Calculated properties

Calculations on CoAgCu in P3m1 with DFT-PBE yield a N(E) within ~0.4 eV of EF of 0.856 states/eV per atom and a maximum spin magnetic moment on a single atom of 1.804 Bohr magnetons.

With revPBE, we obtain for PdNi3Si4 in Pm a calculated band gap Eg of 0.00 eV.

Calculations on In2Al3As5 in R3m with DFT-PBEsol yield a cell length a of 4.131 angstrom, a lattice constant c of 50.63 angstrom, a density of 4.563 g/cm3, an avg. NN distance rNN of 2.489 angstrom, a minimum first-shell distance around As of 2.446 angstrom and a longest As–X distance (X = first-shell neighbor) of 2.634 angstrom.

With DFT-r2SCAN, we obtain for fluorite-type PtSn2 an average volume per atom of 22.6 Å³/atom. In experiments on PtSn2 (Fm-3m), the volume is 22.25 Å³/atom (diffraction).